DFT results

Formula  Space group  System  Theory  Remark  Result  observed
Co2SiO4  Fd-3m, No. 227  -  rigid-ion Morse (force field)  -  volume 10 Å³/atom  Co2SiO4 (Pnma): volume = 10.56 Å³/atom (300 K, diffraction)
InNiCuF6  P4_2nm, No. 102  -  PBE+U  -  largest spin moment on one atom 1.830 μB  -
ordered W0.5Mo0.5Se2  -  two-dimensional crystal, +1.2% biaxial strain in its plane  SevenNet-0 (machine-learned potential)  -  energy relative to the unstrained cell 3.766 meV/atom; mean in-plane stress, positive in tension 1.542 N/m  -
NbAlN2  P-3m1  +1.2% biaxial strain in the (0001) plane  DFT-PBE  without LO-TO splitting  highest zone-center phonon frequency 670 cm-1  -
LuYMg8Rb2Sb8  C2/m, No. 12  +2% biaxial strain in the (001) plane  revPBE  doubtful  mean electron effective mass 0.28 m_e  -
In3Ga  Cmmm  -  DFT-PBE  -  density of states within about 0.2 eV of the Fermi level 0.401 states/eV per atom  -
CuBr-IV  -  +0.75% biaxial strain in the (001) plane  PBE+D4  doubtful: the cell may not be fully relaxed  mean electronic relative permittivity 5.487; long-wavelength refractive index (mean over directions) 2.342  unstrained CuBr (F-43m): electronic permittivity = 4.08 (square of refractive index); unstrained CuBr (cubic, F-43m): refractive index = 2.12
Al4In2NSb5  P3m1, No. 156  at 6 GPa  MACE-MPA-0 (machine-learned potential)  -  volume 26 Å³/atom  -
ordered Mo0.5W0.5O3  Amm2, No. 38  +1.6% biaxial strain in the (001) plane, other dimensions held  DFT-PBE  -  mean electron effective mass 0.47 m_e  -
Na6AsPO8  P23  -  DFT-PBEsol  -  mean electron effective mass 0.46 m_e  -
TaFeSe4  P-6m2, No. 187  spins ferromagnetic  rVV10  -  density of states within about 0.4 eV of the Fermi level 0.646 states/eV per atom; spin polarisation near the Fermi level -11.13 %; largest spin moment on one atom 1.753 μB  -
InAlCdTe4  I-4, No. 82  at 1 GPa  DFT-PBEsol  -  volume 32 Å³/atom  -
Cu2Ca3O4Cl2  I4/mmm, No. 139  -0.5% biaxial strain in the (001) plane  DFT-PBEsol  doubtful  density of states within about 0.4 eV of the Fermi level 0.145 states/eV per atom  -
B2NP  P-6m2  -  rVV10  -  density 2.159 g/cm³; mean distance to the nearest neighbour 1.691 Å; lattice constant a 2.929 Å; lattice constant c 6.895 Å; mean distance from the B site to its 3 nearest neighbours 1.691 Å  -
BiSbTe3  P2_1/m, No. 11  +0.5% biaxial strain in the (001) plane  HSE03  -  theoretical smallest direct gap 0.334 eV  -
Na2K2OI2  I4/mmm, No. 139  +1.8% shear strain between [100] and [001]  r2SCAN+rVV10  -  theoretical smallest direct gap 1.942 eV  -